Task: estimate the vdW-DF-cx result for CsInMoS4 (F-43m) (using the CsLiMoS4 cell parameters).
Answer: electronic density of states near the Fermi level (within about 0.2 eV) 0.710 states/eV per atom

Q: What does WC give for CdHgS2 (R3m) (+1% strain along the [11-20] axis, no transverse cell relaxation)?
A: The frequency of the lowest Γ-point optical mode (negative values denote imaginary frequencies) is 29.18 cm-1.

Q: What does AM05 give for AuGaOTe (R3m) (at 2 GPa)?
A: The calculated bandgap is 0.00 eV.

Q: What does optB88-vdW give for BiSbSeTe2 (C2/m) (-3% (100) biaxial strain) (remark: doubtful: the gap is so narrow that the bands may be crossed or inverted)?
A: The calculated bandgap is 0.12 eV.

Q: What does WC give for ZrSiC2 (R3m)?
A: The atomic volume is 13.1 Å³/atom.

Task: estimate the PBE0@PBE result for InGaPAs (P3m1) (+0.5% biaxial strain in the (11-20) plane).
Answer: calculated Eg^dir 1.671 eV

Task: estimate the revTPSS result for Cr4AlSnC2 (P-6m2).
Answer: calculated bandgap 0.00 eV

Q: What does PBE+D3 give for CuCd4As3 (P-6m2)?
A: The electronic density of states near the Fermi level (within about 0.2 eV) is 0.317 states/eV per atom.

Task: estimate the DFT (PBEsol) result for In3PAsSb (Cm) (remark: doubtful).
Answer: Debye characteristic temperature from elastic data 234.6 K

Q: What does DFT (PBEsol) give for K (Fm-3m)?
A: The electronic density of states near the Fermi level (within about 0.2 eV) is 0.755 states/eV per atom, the average Fermi velocity is 8.123 10⁵ m/s, the GH is 1.34 GPa, the E_Hill is 3.60 GPa, the C11 is 4.32 GPa and the C12 is 3.51 GPa.
Experimentally, K (phase not stated) has a shear modulus of 1.3 GPa (90 K, low reliability) and a Young's modulus of 3.53 GPa (83 K).

Task: estimate the HSEsol result for Sr2ScNbO6 (Amm2) (+1.5% biaxial strain in the (010) plane) (remark: doubtful: the step to a band edge, which was taken from another method's bands, may not hold here).
Answer: calculated bandgap 2.96 eV

Task: estimate the DFT (PBE) result for Mn2NiZn (P4/mmm) (+2% uniaxial strain parallel to [100]).
Answer: electronic density of states near the Fermi level (within about 0.2 eV) 0.714 states/eV per atom, average Fermi velocity 3.386 10⁵ m/s, near-EF spin polarization -44.62 %, largest atomic spin magnetic moment 3.402 Bohr magnetons, E(ε) − E(0) 0.307 meV per atom and stress along the uniaxial loading direction (positive for tension) 0.498 GPa

Q: What does r2SCAN+D3(BJ) give for In3Ga3S2Se4 (Cm) (-3% uniaxial strain parallel to [100])?
A: The a is 16.16 Å, the lattice constant b is 3.827 Å, the c-axis lattice parameter is 11.97 Å, the density is 5.053 g cm⁻³, the average nearest-neighbour interatomic distance is 2.471 Å and the smallest first-neighbour distance of selenium is 2.433 Å.

Task: estimate the r2SCAN meta-GGA result for RuMoN (P4/nmm) (using the TaMoN cell parameters).
Answer: calculated bandgap 0.00 eV

Q: What does PET-MAD-S 1.6+D3(BJ) (machine-learned potential) give for MgBrI (P3m1) (+1.6% strain along the [11-20] axis, no transverse cell relaxation) (remark: without LO-TO splitting)?
A: The top zone-centre optical mode is 278 cm-1.

Task: estimate the PBE+D3(BJ) result for Hf3ZrS4Se4 (P3m1).
Answer: calculated Eg^dir 0.629 eV

Task: estimate the PBE+D3(BJ) result for delta-GaSe (P6_3mc) (+2.4% (0001) biaxial strain).
Answer: a 3.862 Å, c-axis lattice parameter 31.38 Å, density 4.874 g cm⁻³, average nearest-neighbour interatomic distance 2.475 Å, smallest first-neighbour distance of selenium 2.501 Å and maximum distance from Se to its first-shell neighbors 2.502 Å
When unstrained GaSe (hexagonal, P63/mmc) is measured, the density is 5.03 g/cm³. When unstrained GaSe (δ, P63mc) is measured, a = 3.755, c = 31.99 Å (single crystal, X-ray diffraction).

Task: estimate the DFT (PBEsol) result for ZnGeSi2N4 (I-4) (under 3 GPa pressure).
Answer: a 4.668 Å, c-axis lattice parameter 8.072 Å, density 4.724 g cm⁻³, average nearest-neighbour interatomic distance 1.847 Å, smallest first-neighbour distance of germanium 2.239 Å and maximum distance from Ge to its first-shell neighbors 2.239 Å

Q: What does PET-MAD-S 1.6 (machine-learned potential) give for BaMgF4 (Pmn2_1) (remark: doubtful: it relaxed to a cell whose proportions differ from the given one's by over 8%)?
A: The atomic volume is 14.3 Å³/atom.
When BaMgF4 (Cmc21) is measured, the volume is 14.50 Å³/atom (200 K, diffraction).

Task: estimate the DFT (PBEsol) result for Ba2ZrPbO6 (Fm-3m) (remark: doubtful).
Answer: hole effective mass (harmonic mean over directions) 1.242 m_e

Q: What does PW91 give for Y3AlN4 (I4/mmm) (Immm order with 50% unlike pairs)?
A: The calculated bandgap is 0.49 eV.

Task: estimate the r2SCAN meta-GGA result for NiIn2 (I4/mcm) (remark: doubtful: it includes the strain energy of another functional's geometry).
Answer: ΔHf -0.14 eV atom⁻¹

Task: estimate the DFT (PBEsol) result for BaPbTi2O6 (Amm2) (+1.5% biaxial strain parallel to (001), zero out-of-plane strain).
Answer: calculated Eg^dir 2.517 eV

Task: estimate the HSE06@PBE result for tetragonal Sr2MgWO6 (under 20 GPa pressure).
Answer: calculated bandgap 4.95 eV
In the lab, Sr2MgWO6 (I4/m) at ambient pressure shows an optical gap of 3.6 eV (at room temperature, from the onset of optical absorption).

Q: What does DFT (PBE) give for HfNbTi2O8 (Cm) (+1.5% biaxial strain parallel to (001), zero out-of-plane strain)?
A: The E(ε) − E(0) is 6.902 meV per atom and the average in-plane normal stress (+ tensile, − compressive) is 5.249 GPa.

Q: What does PW91 give for TiNb3Co4 (P4/mmm) (+1% biaxial strain in the (001) plane)?
A: The electronic density of states near the Fermi level (within about 0.2 eV) is 0.949 states/eV per atom, the near-EF spin polarization is 34.79 % and the largest atomic spin magnetic moment is 1.318 Bohr magnetons.

Task: estimate the HSE06@PBE result for MoSSe (P-6m2) (-2.4% (0001) biaxial strain).
Answer: calculated bandgap 1.28 eV
In the lab, MoSSe (P3m1) shows a band gap of 1.96 eV (film, 1 layer, 13 K, scanning tunnelling spectroscopy).

Q: What does SevenNet-0 (machine-learned potential) give for TiBiFe2O6 (R3) (-0.75% uniaxial strain parallel to [0001]) (remark: not the ground state)?
A: The atomic volume is 12.0 Å³/atom.

Q: What does PBE+U give for double perovskite La2CrFeO6 (P2_1/c)?
A: The magnetic moment is 0.80 Bohr magnetons per atom.

Task: estimate the r2SCAN meta-GGA result for SnSrTiZrO6 (F-43m) (remark: doubtful: it includes the strain energy of another functional's geometry).
Answer: ΔHf -3.00 eV atom⁻¹

Q: What does DFT (PBEsol) give for TaNb2CN2 (C2) (+1.2% (100) biaxial strain) (remark: doubtful: the k-mesh, or the interpolation on it, may be too coarse)?
A: The electronic density of states near the Fermi level (within about 0.2 eV) is 0.427 states/eV per atom.

Task: estimate the GFN1-xTB (tight binding) result for PbSi2N4 (P21/m).
Answer: hole effective mass (harmonic mean over directions) 1.354 m_e, GH 44.12 GPa, E_Hill 116.0 GPa, Poisson's ratio from the Hill-averaged bulk and shear moduli 0.314 and longitudinal sound speed in the polycrystalline material 5.432 km/s